Relaxed structures from a DFT study of Ca on Ti's site in BaTiO3 (P4mm)

They can include metastable forms and reference structures, such as a clean host or a free molecule. Learned potentials proposed many of the starting structures, and made any amorphous part.

A periodic cell (Ba12CaO36Ti11, charge -2), relaxed in r2SCAN with forces of up to 0.22 eV/Å left:
60
Lattice="-3.972 -7.944 -4.1134 3.972 -7.944 4.1134 -7.944 3.972 4.1134" pbc="T T T"
Ti -5.984 -5.953 -2.158
Ca -1.989 -5.959 -2.061
O -1.993 -11.961 -1.989
O -1.987 -8.152 -1.993
O -5.991 -7.94 -2.005
O -7.989 -5.933 -1.986
O -4.176 -5.943 -1.983
O -5.94 -9.914 0.024
Ba -3.972 -7.952 -0.017
Ba -7.949 -3.958 -0.02
Ba -3.95 -3.956 -0.015
O -2.019 -13.888 0.091
O -1.965 -9.955 0.116
O -9.937 -5.999 0.075
O -5.986 -5.935 0.114
O -5.916 -1.992 0.076
O -1.975 -1.947 0.128
O -1.992 -5.965 0.221
Ti -5.925 -1.975 1.947
Ti -5.941 -9.917 2.037
Ti -1.98 -9.929 1.965
Ti -9.918 -5.99 1.95
Ti -1.968 -5.96 2.03
Ti -5.941 -5.944 1.964
Ti -1.981 -1.979 2.02
O -2.023 -11.884 2.124
O 1.99 -11.706 2.126
O -3.959 -9.914 2.055
O -0.011 -9.878 2.087
O -2 -7.951 2.142
O -5.953 -7.931 2.063
O 1.989 -7.895 2.128
O -7.935 -6.01 2.106
O -3.993 -5.973 2.136
O -0.013 -5.965 2.117
O -5.923 -3.989 2.099
O -1.991 -3.988 2.128
O -7.738 -1.99 2.111
O -3.935 -2.003 2.107
O -0.004 -2.032 2.089
O -5.922 0.008 2.092
O -5.958 -9.927 3.91
Ba -7.946 -7.954 4.094
Ba -3.975 -7.947 4.092
Ba 0.014 -7.941 4.101
Ba -7.95 -3.965 4.079
Ba -0.005 -3.958 4.101
Ba -3.947 -3.942 4.093
Ba -7.963 0.009 4.086
Ba -3.95 -0.012 4.083
O -1.991 -5.972 4.216
O -5.966 -5.912 4.201
O -5.95 -1.98 4.221
Ti -1.979 -5.952 6.086
Ti -5.952 -5.921 6.078
Ti -5.941 -1.982 6.076
O -3.955 -5.908 6.214
O -1.98 -3.987 6.173
O -3.991 -1.978 6.173
Ba -3.976 -3.956 8.214

A periodic cell (Ba12CaO36Ti11), relaxed in r2SCAN with forces of up to 0.15 eV/Å left:
60
Lattice="-3.972 -7.944 -4.1134 3.972 -7.944 4.1134 -7.944 3.972 4.1134" pbc="T T T"
Ti -6.165 -5.943 -2.072
O -1.982 -11.917 -1.996
O -3.951 -9.98 -2.011
O -2.114 -8.013 -1.993
O -3.426 -7.292 -2.029
O -7.955 -5.881 -2.007
O -5.978 -7.886 -1.94
Ba -3.998 -11.882 -0.006
Ba -0.046 -7.903 -0.038
Ba -7.976 -3.921 -0.007
Ba -0.046 -3.931 -0.026
O -1.966 -9.961 0.138
O -5.942 -9.916 0.055
O -5.91 -5.914 0.058
Ba -3.941 -3.884 0.059
O -5.897 -1.972 0.073
O -1.897 -13.892 0.21
Ba -4.023 -8.025 0.22
O -2.012 -5.927 0.228
O -1.98 -1.916 0.165
Ti -9.989 -6.065 1.924
Ti -5.919 -1.954 1.935
Ti -1.99 -9.906 1.993
Ti -5.959 -5.911 1.962
Ti -1.998 -5.904 2.035
Ti -1.973 -1.906 2.044
Ca -9.855 -1.829 2.039
O 1.884 -11.647 2.133
Ti -6.037 -9.964 2.052
O -3.903 -9.999 2.109
O 0 -9.808 2.085
O -2 -7.95 2.144
O -6.007 -7.862 2.07
O 1.97 -7.861 2.078
O -8.012 -5.854 2.062
O -4.002 -5.943 2.143
O 0.016 -5.934 2.135
O -5.916 -3.951 2.08
O -1.98 -3.976 2.141
O -7.724 -1.956 2.1
O -3.916 -1.967 2.121
O -5.89 0.048 2.083
O -1.8 -11.985 2.157
O -5.976 -9.885 3.908
Ba -7.966 -7.902 4.035
Ba -3.999 -7.934 4.06
Ba 0.003 -7.919 4.086
Ba -3.973 -3.928 4.063
Ba -3.969 -0.003 4.113
O -1.987 -5.962 4.208
O -6.008 -5.879 4.151
O -5.967 -1.943 4.211
O -5.987 1.953 4.179
Ti -6.056 -5.882 6.005
Ti -6 -1.987 6.031
O -3.969 -5.956 6.141
Ti -2.094 -5.972 6.056
O -3.994 -1.962 6.15
O -2.001 -3.982 6.17
Ba -4.029 -4.016 8.033

A periodic cell (Ba12CaO36Ti11), relaxed in r2SCAN with forces of up to 0.14 eV/Å left:
60
Lattice="-3.972 -7.944 -4.1134 3.972 -7.944 4.1134 -7.944 3.972 4.1134" pbc="T T T"
Ti -6.16 -5.934 -2.279
O -1.966 -11.949 -2.023
O -2.006 -8.147 -2.021
Ca -2.073 -5.959 -1.997
O -7.964 -5.943 -1.995
O -4.38 -5.962 -1.39
O -5.491 -5.978 -0.358
O -1.905 -13.888 0.031
Ba -7.923 -7.95 -0.013
Ba -0.02 -7.934 -0.006
Ba -0.017 -3.983 -0.002
Ba -7.945 -3.948 0.009
O -1.975 -1.954 -0.037
O -1.951 -9.954 0.117
Ba -3.913 -8.069 0.097
Ba -3.932 -3.858 0.117
O -5.934 -1.998 0.081
O -1.974 -5.965 0.248
Ti -9.938 -5.987 1.899
O -2.021 -11.916 2.032
O 1.945 -11.718 2.02
Ti -1.996 -9.952 1.983
O -5.928 -7.92 2.011
O -7.861 -5.995 1.971
O -5.917 -4.024 2.027
Ti -5.966 -1.957 1.973
O 0.002 -2.033 2.038
O -2.016 -0.006 1.976
Ti -5.983 -9.922 2.123
O -3.962 -9.944 2.089
O -0.012 -9.878 2.092
O -1.999 -7.956 2.142
Ti -1.988 -5.955 2.051
O 0.023 -5.958 2.136
O -1.989 -3.97 2.108
O -7.789 -2.003 2.101
O -3.929 -1.978 2.092
O -5.929 0.011 2.078
Ti 1.93 -9.906 2.198
O -3.972 -5.971 2.157
Ti -1.987 -1.94 2.154
Ti -5.908 -5.939 2.294
O -6.027 -9.928 3.955
O -1.961 -1.958 4.045
Ba -3.98 -7.972 4.143
Ba -0.042 -7.954 4.08
Ba -7.963 -7.887 4.064
O -5.977 -5.919 4.094
Ba -3.959 -3.935 4.128
Ba -0.029 -3.935 4.058
O -5.961 1.951 4.146
O -1.986 -5.963 4.228
O -5.943 -1.975 4.177
Ti -5.965 -1.985 6.045
Ti -2.069 -5.946 6.09
O -3.954 -1.975 6.131
O -3.956 -5.92 6.199
O -1.973 -3.975 6.16
O -5.944 -3.924 6.176
Ba -3.984 -4.009 8.196

A periodic cell (Ba26CaO78Ti25, charge -2), relaxed in r2SCAN with forces of up to 0.11 eV/Å left:
130
Lattice="11.9159 3.972 0 0 11.9159 -4.1134 3.972 0 12.3402" pbc="T T T"
O 6.005 13.896 -4.043
Ti 1.991 9.898 -2.19
Ti 5.959 9.935 -2.167
Ti 9.93 9.931 -2.16
Ti 9.938 13.904 -2.172
O 1.996 7.896 -2.012
O 5.975 7.929 -2.015
O 4.011 9.883 -2.032
O 7.962 9.904 -2.014
O 11.919 9.912 -2.012
O 1.997 11.706 -1.999
O 6.011 11.881 -2.026
O 9.934 11.896 -2.014
O 8.001 13.881 -2
O 11.908 13.854 -2.029
O 1.994 1.98 -0.217
Ba 3.971 3.961 -0.034
Ba 7.946 3.971 -0.044
Ba 3.981 7.949 -0.039
Ba 11.931 7.937 -0.035
Ba 7.938 7.951 -0.04
Ba 3.995 11.919 -0.031
Ba 7.948 11.923 -0.028
Ba 11.921 11.92 -0.039
O 1.991 5.99 0.075
O 5.957 5.96 0.091
O 9.895 5.962 0.063
O 1.997 9.911 0.12
O 5.962 9.935 0.1
O 9.935 9.935 0.097
O 9.953 13.91 0.106
Ti 5.998 1.987 1.938
Ti 1.994 5.991 1.933
Ti 5.961 5.959 1.945
Ti 9.901 5.957 1.928
Ti 9.936 9.927 1.944
Ca 1.993 1.988 2.037
Ti 1.992 9.934 1.955
Ti 5.964 9.928 1.954
Ti 9.934 13.896 1.954
O 4.19 1.977 2.122
O 6.001 3.994 2.085
O 9.899 3.954 2.084
O 1.991 4.184 2.13
O 3.997 6.01 2.093
O 7.902 5.981 2.114
O 11.708 5.97 2.12
O 1.993 8.001 2.134
O 5.969 7.966 2.093
O 9.89 7.981 2.089
O 3.987 9.949 2.101
O 7.945 9.958 2.099
O 11.894 9.982 2.091
O 5.964 11.912 2.1
O 9.928 11.935 2.1
O 11.924 13.92 2.103
Ba 3.992 3.971 4.083
Ba 7.94 3.964 4.087
Ba 11.916 3.966 4.076
Ba 7.94 7.947 4.078
Ba 3.979 7.952 4.082
Ba 11.912 7.953 4.079
Ba 3.993 11.924 4.091
Ba 7.942 11.926 4.079
Ba 11.922 11.926 4.082
O 5.951 5.958 4.22
O 9.902 5.96 4.239
O 5.966 9.913 4.21
O 9.939 9.93 4.223
O 13.906 9.961 4.244
O 9.961 13.902 4.215
O 13.915 13.909 4.234
O 1.983 1.99 4.331
O 5.997 1.986 4.256
Ti 5.963 1.982 6.131
Ti 5.962 5.958 6.069
Ti 9.932 5.952 6.073
Ti 13.906 5.956 6.133
Ti 5.961 9.93 6.067
Ti 9.934 9.929 6.069
Ti 13.907 9.926 6.073
Ti 9.934 13.9 6.067
Ti 13.904 13.902 6.074
O 3.978 1.993 6.233
O 7.974 1.997 6.22
O 5.963 3.988 6.21
O 9.937 3.979 6.217
O 13.907 3.976 6.246
O 3.977 5.958 6.217
O 7.944 5.96 6.222
O 11.902 5.964 6.236
O 5.965 7.936 6.202
O 9.935 7.95 6.219
O 13.904 7.962 6.243
O 3.983 9.931 6.217
O 7.958 9.929 6.215
O 11.92 9.932 6.218
O 5.968 11.882 6.161
O 9.94 11.912 6.218
O 13.913 11.921 6.232
O 11.936 13.901 6.208
Ba 3.992 3.964 8.205
Ba 7.941 3.961 8.195
Ba 11.918 3.972 8.201
Ba 3.977 7.932 8.188
Ba 7.951 7.932 8.186
Ba 11.917 7.942 8.203
Ba 3.988 11.924 8.19
Ba 7.946 11.923 8.192
Ba 11.931 11.911 8.192
O 5.973 1.984 8.253
O 5.962 5.967 8.317
O 9.927 5.955 8.335
O 13.886 5.96 8.334
O 5.968 9.892 8.286
O 9.941 9.926 8.322
O 13.908 9.927 8.336
O 13.915 13.901 8.318
Ti 5.963 5.956 10.173
Ti 9.933 5.961 10.181
Ti 13.908 5.96 10.192
O 3.947 1.981 10.274
Ti 5.968 1.987 10.252
O 7.983 1.98 10.276
O 5.967 3.986 10.276
O 9.937 3.966 10.331
O 13.912 3.971 10.338
O 7.956 5.943 10.329
O 11.911 5.948 10.32
O 13.91 7.938 10.337

A periodic cell (Ba26CaO78Ti25), relaxed in r2SCAN with forces of up to 0.11 eV/Å left:
130
Lattice="11.9159 3.972 0 0 11.9159 -4.1134 3.972 0 12.3402" pbc="T T T"
Ti 9.921 13.925 -2.151
Ti 1.967 9.91 -2.143
Ti 5.934 9.965 -2.124
Ti 9.921 9.976 -2.121
O 1.998 7.891 -1.976
O 5.957 7.903 -1.982
O 3.996 9.896 -1.984
O 7.951 9.911 -1.981
O 11.929 9.913 -1.981
O 1.939 11.719 -1.951
O 5.984 11.89 -1.98
O 9.928 11.892 -1.984
O 11.897 13.843 -1.989
O 7.992 13.891 -1.967
O 1.892 1.977 -0.136
Ba 11.914 7.992 -0.05
Ba 3.915 3.933 0.022
Ba 7.921 3.922 -0.026
Ba 3.951 7.968 0.008
Ba 7.921 7.992 -0.027
Ba 3.975 11.921 0.025
Ba 7.936 11.937 0.003
Ba 11.911 11.931 -0.007
O 5.982 1.986 0.129
O 1.982 5.994 0.121
O 5.944 5.952 0.086
O 9.99 5.96 0.057
O 5.956 9.928 0.139
O 9.928 9.966 0.12
O 2.004 9.895 0.189
O 9.941 13.912 0.153
Ti 9.726 5.949 1.863
Ti 5.955 1.996 1.997
O 9.897 3.966 2.027
Ti 1.924 5.989 1.969
Ti 5.867 5.955 2.024
O 9.888 7.976 2.028
Ti 2.007 9.905 2.037
Ti 5.965 9.931 1.995
Ti 9.916 9.912 1.965
Ti 9.923 13.866 2.004
Ca 1.902 1.992 2.139
O 5.998 4.013 2.121
O 4 5.988 2.116
O 7.921 5.972 2.131
O 5.978 7.936 2.116
O 7.944 9.947 2.129
O 11.88 10.001 2.126
O 5.965 11.91 2.126
O 9.912 11.945 2.136
O 4.133 1.993 2.157
O 1.936 4.18 2.182
O 2 7.984 2.185
O 3.994 9.933 2.154
O 11.917 13.903 2.172
O 11.494 5.972 2.771
O 10.381 5.968 3.791
Ba 7.959 3.949 4.147
Ba 3.968 3.965 4.146
Ba 3.981 7.953 4.133
Ba 7.968 7.958 4.134
Ba 4 11.915 4.132
Ba 7.93 11.925 4.122
Ba 11.907 11.93 4.136
Ba 11.958 3.849 4.246
O 5.96 5.957 4.213
O 5.989 9.895 4.24
O 5.993 2.005 4.283
Ba 11.954 8.079 4.257
O 9.928 9.932 4.277
O 13.92 9.982 4.303
O 9.936 13.909 4.27
O 13.917 13.892 4.27
O 1.989 1.991 4.404
Ti 5.973 5.957 6.08
O 8.021 5.961 6.141
Ti 5.967 9.924 6.097
Ti 13.921 9.947 6.14
Ti 9.918 9.96 6.129
Ti 9.9 13.91 6.115
Ti 13.896 13.89 6.115
Ti 5.961 1.982 6.175
O 5.981 4 6.236
O 9.95 4.022 6.227
Ti 13.917 5.949 6.201
O 4.01 5.967 6.245
O 5.991 7.922 6.226
O 9.947 7.911 6.235
O 3.996 9.921 6.25
O 5.968 11.875 6.201
O 11.928 13.888 6.245
O 3.987 1.998 6.285
O 7.972 2.006 6.26
O 13.913 3.969 6.31
O 11.899 5.969 6.314
O 13.911 7.977 6.302
O 7.959 9.918 6.264
O 11.919 9.952 6.283
O 9.919 11.904 6.266
O 13.923 11.925 6.279
Ti 9.979 5.952 6.487
Ba 3.997 3.976 8.237
Ba 3.987 7.934 8.221
Ba 7.936 7.953 8.245
Ba 3.98 11.861 8.182
Ba 7.911 11.938 8.245
Ba 11.913 11.92 8.234
O 5.973 1.984 8.298
Ba 7.917 3.939 8.258
Ba 11.941 3.941 8.288
O 9.917 5.949 8.32
O 5.999 5.965 8.338
Ba 11.942 7.98 8.286
O 5.966 9.887 8.335
O 13.91 13.878 8.342
O 13.877 5.959 8.367
O 9.923 9.92 8.369
O 13.918 9.942 8.373
Ti 5.959 5.968 10.192
Ti 13.918 5.973 10.214
O 3.944 1.976 10.283
Ti 5.939 1.987 10.305
O 7.961 1.975 10.349
O 5.961 3.98 10.317
O 9.92 3.963 10.371
O 13.905 3.959 10.37
O 7.965 5.934 10.367
O 11.886 5.941 10.373
Ti 9.922 5.972 10.406
O 13.9 7.929 10.367

A periodic cell (Ba12CaO36Ti11), relaxed in HSE06 with forces of up to 0.21 eV/Å left:
60
Lattice="-3.972 -7.944 -4.1134 3.972 -7.944 4.1134 -7.944 3.972 4.1134" pbc="T T T"
Ti -6.158 -5.926 -2.265
O -1.962 -11.947 -2.012
O -1.995 -8.158 -2.018
Ca -2.054 -5.963 -2.003
O -7.946 -5.946 -1.991
O -4.379 -5.964 -1.377
O -5.449 -5.982 -0.381
O -1.982 -1.966 -0.062
Ba -0.019 -7.936 0.001
O -9.935 -5.994 0.045
Ba -7.948 -3.951 0.003
Ba -0.02 -3.976 0.005
O -1.895 -13.887 0.069
O -1.957 -9.943 0.145
Ba -3.926 -8.074 0.107
Ba -3.942 -3.86 0.134
O -5.933 -1.996 0.113
O -1.963 -5.97 0.249
Ti -9.957 -5.977 1.868
O -5.944 -11.913 2.047
O -2.021 -11.907 2.037
Ti -2.012 -9.956 1.96
O -7.912 -9.918 2.013
O -5.924 -7.923 2.016
O -7.843 -5.997 1.968
Ti -2.002 -5.954 2.023
O -5.91 -4.035 2.034
O 0.007 -2.039 2.026
Ti -5.975 -1.943 1.955
O -2.014 -0.024 1.972
Ti -6.003 -9.917 2.143
O -3.956 -9.94 2.093
O -0.01 -9.874 2.094
O -1.996 -7.953 2.149
O 0.025 -5.957 2.142
O -1.987 -3.983 2.104
O -7.771 -2.003 2.111
O -3.918 -1.987 2.095
O -5.926 0.01 2.083
Ti 1.908 -9.924 2.208
O -3.967 -5.971 2.162
Ti -2.001 -1.929 2.168
Ti -5.92 -5.932 2.313
O -6.029 -9.929 3.943
Ba -7.983 -7.877 4.04
Ba -0.039 -3.933 4.042
O -1.953 -1.958 4.018
Ba -3.977 -7.961 4.119
Ba -0.045 -7.953 4.07
O -5.982 -5.919 4.078
Ba -3.959 -3.926 4.12
Ba -3.961 -0.013 4.108
O -1.985 -5.96 4.246
O -5.947 -1.972 4.214
Ti -5.984 -1.986 6.042
O -5.989 -7.741 6.127
Ti -2.074 -5.94 6.064
O -3.936 -5.921 6.194
O -5.936 -3.916 6.177
Ba -4.01 -4.021 8.174

A periodic cell (Ba12CaO36Ti11, charge -2), relaxed in HSE06:
60
Lattice="-3.972 -7.944 -4.1134 3.972 -7.944 4.1134 -7.944 3.972 4.1134" pbc="T T T"
Ti -5.98 -5.952 -2.174
O -1.99 -11.959 -1.976
O -1.986 -8.161 -1.98
O -5.996 -7.943 -1.994
O -7.988 -5.936 -1.982
O -4.189 -5.942 -1.971
Ba -3.996 -7.969 -0.028
Ba -7.955 -3.959 -0.05
Ba -3.972 -3.948 -0.03
O -2.022 -13.889 0.119
O -1.964 -9.953 0.141
O -5.944 -9.918 0.066
O -9.934 -6.001 0.098
O -5.987 -5.934 0.14
O -5.915 -1.989 0.099
O -1.993 -5.965 0.22
O -1.978 -1.954 0.166
Ti -1.98 -9.93 1.944
Ti -9.922 -5.981 1.93
Ti -5.945 -5.942 1.941
Ti -5.941 -1.973 1.928
Ti -5.946 -9.916 2.033
Ti -1.974 -5.961 1.996
Ca -9.934 -1.984 2.035
Ti -1.989 -1.98 2.006
O -2.026 -11.878 2.126
O 1.996 -11.693 2.146
O -3.953 -9.909 2.057
O -0.009 -9.876 2.098
O -5.943 -7.926 2.065
O -2.001 -7.949 2.138
O 1.991 -7.893 2.142
O -7.926 -6.008 2.113
O -3.989 -5.976 2.134
O -0.016 -5.965 2.121
O -5.918 -3.99 2.101
O -1.997 -3.988 2.131
O -7.732 -1.989 2.127
O -3.936 -2.004 2.123
O -0.007 -2.035 2.103
O -5.915 0.014 2.094
O -5.953 -9.927 3.902
Ba -7.933 -7.95 4.063
Ba -3.98 -7.945 4.067
Ba 0.013 -7.944 4.082
Ba -7.931 -3.982 4.066
Ba -0.013 -3.952 4.086
Ba -3.948 -3.948 4.083
Ba -7.941 0.023 4.079
Ba -3.95 -0.015 4.083
O -1.987 -5.973 4.232
O -5.958 -5.909 4.226
O -5.95 -1.982 4.253
Ti -1.979 -5.95 6.056
Ti -5.954 -5.928 6.056
Ti -5.946 -1.979 6.061
O -3.946 -5.908 6.222
O -1.975 -3.987 6.17
O -3.992 -1.982 6.178
Ba -3.97 -3.963 8.185

A periodic cell (Ba12CaO36Ti11, charge -1, net moment 1 μB), relaxed in HSE06:
60
Lattice="-3.972 -7.944 -4.1134 3.972 -7.944 4.1134 -7.944 3.972 4.1134" pbc="T T T"
Ti -5.965 -5.962 -2.17
O -1.986 -11.958 -1.979
O -3.971 -9.955 -2.003
O -1.922 -8.145 -1.983
O -5.995 -7.954 -1.984
O -4.175 -5.964 -1.991
Ba -7.96 -3.978 -0.075
Ba -3.941 -3.973 -0.06
Ba -3.976 -7.966 -0.032
Ba -0.013 -3.933 0.027
O -2.034 -13.903 0.128
O -1.962 -9.954 0.137
O -5.95 -9.921 0.068
O -9.941 -5.993 0.102
O -5.994 -5.936 0.135
O -5.893 -2.036 0.072
O -1.978 -5.965 0.222
O -1.982 -1.95 0.181
Ti -1.992 -9.934 1.944
Ti -9.911 -5.969 1.933
Ti -5.961 -5.977 1.934
Ti -5.866 -2.1 1.887
Ti -5.958 -9.872 2.04
Ti -1.98 -5.95 2.002
Ca -9.903 -1.973 2.035
Ti -1.96 -1.96 2.01
O -2.055 -11.914 2.114
O 1.971 -11.692 2.145
O -7.948 -9.924 2.079
O -3.947 -9.913 2.054
O -0.016 -9.874 2.08
O -5.939 -7.923 2.06
O -2.011 -7.947 2.139
O -7.912 -6.026 2.112
O -0.021 -5.962 2.126
O -4.003 -5.947 2.117
O -5.985 -3.969 2.093
O -2 -3.979 2.13
O -3.964 -1.985 2.118
O -7.671 -1.745 2.113
O -5.963 -0.06 2.1
O -4.082 1.906 2.136
O 1.993 -7.899 2.157
O -5.932 -9.937 3.901
Ba -7.952 -7.954 4.078
Ba -3.974 -7.936 4.051
Ba 0.017 -7.937 4.057
Ba -7.939 -3.983 4.106
Ba -3.956 -3.941 4.083
Ba -0.004 -3.945 4.072
Ba -3.961 -0.03 4.107
O -2.01 -5.968 4.235
O -5.956 -5.907 4.216
O -5.948 -2.009 4.274
Ti -5.966 -5.935 6.042
Ti -2.016 -5.837 6.056
Ti -5.953 -1.987 6.068
O -3.947 -5.924 6.23
O -1.972 -3.999 6.166
Ba -3.984 -3.947 8.199

A periodic cell (Ba12CaO36Ti11), relaxed in DD-RSH-CAM with forces of up to 0.19 eV/Å left:
60
Lattice="-3.972 -7.944 -4.1134 3.972 -7.944 4.1134 -7.944 3.972 4.1134" pbc="T T T"
Ti -6.168 -5.923 -2.275
O -1.962 -11.945 -2.016
O -1.987 -8.168 -2.023
Ca -2.032 -5.962 -1.996
O -7.952 -5.945 -1.993
O -4.385 -5.965 -1.425
O -5.434 -5.983 -0.426
O -1.985 -1.962 -0.066
Ba -0.021 -7.931 0.006
Ba -0.024 -3.978 -0.002
Ba -7.945 -3.946 0.007
O -1.908 -13.883 0.063
Ba -3.928 -8.06 0.095
O -9.93 -5.994 0.051
Ba -3.942 -3.875 0.123
O -5.929 -2 0.121
O -1.959 -9.94 0.162
O -1.972 -5.974 0.262
Ti -9.969 -5.978 1.867
O -5.943 -11.911 2.049
O -2.035 -11.905 2.029
Ti -2.015 -9.958 1.963
O -7.906 -9.915 2.016
O -5.921 -7.922 2.024
O -7.837 -6.002 1.98
Ti -2.008 -5.953 2.028
O -5.905 -4.045 2.039
O 0.006 -2.04 2.021
Ti -5.969 -1.941 1.953
O -2.028 -0.029 1.966
O -3.953 -9.932 2.09
O -0.008 -9.876 2.095
O 0.026 -5.954 2.136
O -1.992 -3.983 2.105
O -7.753 -2.009 2.116
O -3.921 -1.994 2.095
O -5.921 0.007 2.081
Ti -6.002 -9.919 2.155
Ti 1.906 -9.925 2.207
O -1.998 -7.952 2.15
O -3.969 -5.975 2.168
Ti -2.01 -1.924 2.166
Ti -5.923 -5.933 2.321
O -6.018 -9.928 3.94
Ba -7.987 -7.884 4.048
Ba -0.043 -3.931 4.04
O -1.956 -1.953 4.01
Ba -3.968 -7.96 4.13
Ba -0.045 -7.952 4.068
O -5.983 -5.921 4.08
Ba -3.958 -3.93 4.131
Ba -3.964 -0.015 4.112
O -5.941 -1.97 4.223
O -1.983 -5.96 4.254
Ti -5.984 -1.987 6.042
O -5.984 -7.733 6.133
Ti -2.072 -5.94 6.066
O -3.928 -5.917 6.202
O -5.939 -3.913 6.182
Ba -4.014 -4.017 8.173

A periodic cell (Ba12CaO36Ti11, charge -2), relaxed in DD-RSH-CAM with forces of up to 0.13 eV/Å left:
60
Lattice="-3.972 -7.944 -4.1134 3.972 -7.944 4.1134 -7.944 3.972 4.1134" pbc="T T T"
Ti -5.978 -5.954 -2.176
O -1.989 -11.962 -1.976
O -1.985 -8.168 -1.986
O -5.994 -7.945 -1.996
O -7.993 -5.938 -1.982
O -4.196 -5.942 -1.979
Ba -7.953 -3.959 -0.052
Ba -4 -7.971 -0.027
Ba -3.971 -3.949 -0.032
O -2.025 -13.892 0.126
O -1.962 -9.952 0.15
O -5.943 -9.92 0.07
O -9.935 -6.005 0.107
O -5.987 -5.933 0.148
O -5.908 -1.987 0.104
O -1.989 -5.962 0.227
O -1.977 -1.956 0.178
Ti -1.982 -9.933 1.945
Ti -9.927 -5.979 1.928
Ti -5.95 -5.941 1.941
Ti -5.941 -1.974 1.923
Ti -5.948 -9.916 2.039
Ti -1.975 -5.959 1.995
Ca -9.933 -1.984 2.037
Ti -1.991 -1.978 2.003
O -2.026 -11.877 2.125
O 1.995 -11.684 2.14
O -3.946 -9.907 2.062
O -0.009 -9.875 2.095
O -5.942 -7.922 2.066
O -1.999 -7.946 2.138
O 1.989 -7.891 2.142
O -7.924 -6.006 2.113
O -3.986 -5.975 2.133
O -0.018 -5.963 2.12
O -5.913 -3.992 2.098
O -1.994 -3.989 2.131
O -7.722 -1.99 2.123
O -3.931 -2.002 2.124
O -0.005 -2.037 2.102
O -5.913 0.013 2.091
O -5.954 -9.928 3.888
Ba -7.937 -7.95 4.056
Ba -3.981 -7.944 4.063
Ba 0.014 -7.944 4.078
Ba -7.932 -3.98 4.063
Ba -3.946 -3.946 4.084
Ba -0.016 -3.949 4.087
Ba -7.941 0.024 4.075
Ba -3.948 -0.017 4.085
O -1.988 -5.976 4.237
O -5.96 -5.905 4.229
O -5.951 -1.983 4.264
Ti -5.959 -5.928 6.045
Ti -1.982 -5.952 6.053
Ti -5.947 -1.979 6.064
O -3.947 -5.907 6.222
O -1.973 -3.993 6.174
O -3.995 -1.983 6.183
Ba -3.972 -3.965 8.178

A periodic cell (Ba12CaO36Ti11, charge -1, net moment 1 μB), relaxed in DD-RSH-CAM with forces of up to 0.14 eV/Å left:
60
Lattice="-3.972 -7.944 -4.1134 3.972 -7.944 4.1134 -7.944 3.972 4.1134" pbc="T T T"
Ti -5.967 -5.961 -2.171
O -1.989 -11.958 -1.983
O -3.976 -9.959 -2.006
O -1.934 -8.156 -1.986
O -5.999 -7.954 -1.987
O -4.184 -5.962 -1.995
Ba -7.958 -3.974 -0.072
Ba -3.943 -3.974 -0.067
Ba -3.975 -7.968 -0.038
Ba -0.019 -3.938 0.025
O -2.038 -13.905 0.135
O -1.962 -9.953 0.15
O -5.952 -9.917 0.075
O -9.942 -5.995 0.106
O -5.993 -5.941 0.142
O -5.892 -2.037 0.076
O -1.98 -5.963 0.231
O -1.983 -1.95 0.193
Ti -1.994 -9.935 1.947
Ti -9.916 -5.97 1.928
Ti -5.961 -5.979 1.932
Ti -5.887 -2.121 1.884
Ti -5.96 -9.867 2.04
Ti -1.984 -5.951 2.001
Ca -9.899 -1.976 2.033
Ti -1.97 -1.96 2.008
O -2.054 -11.912 2.114
O 1.978 -11.684 2.142
O -7.951 -9.919 2.08
O -3.945 -9.907 2.056
O -0.013 -9.874 2.078
O -5.939 -7.922 2.06
O -2.006 -7.946 2.143
O -7.912 -6.026 2.11
O -3.999 -5.956 2.119
O -0.021 -5.961 2.126
O -5.967 -3.983 2.09
O -2.002 -3.98 2.129
O -3.969 -1.979 2.12
O -7.662 -1.776 2.111
O -5.925 -0.047 2.098
O -4.085 1.916 2.136
O 1.996 -7.901 2.155
O -5.935 -9.932 3.891
Ba -3.976 -7.94 4.047
Ba 0.022 -7.939 4.047
Ba -7.958 -7.953 4.078
Ba -7.944 -3.984 4.097
Ba -3.957 -3.937 4.079
Ba -0.001 -3.938 4.066
Ba -3.954 -0.029 4.116
O -2.007 -5.961 4.241
O -5.954 -5.907 4.222
O -5.95 -2.008 4.287
Ti -5.967 -5.933 6.035
Ti -2.011 -5.812 6.052
Ti -5.955 -1.987 6.069
O -3.936 -5.931 6.227
O -1.973 -3.99 6.165
Ba -3.987 -3.946 8.202
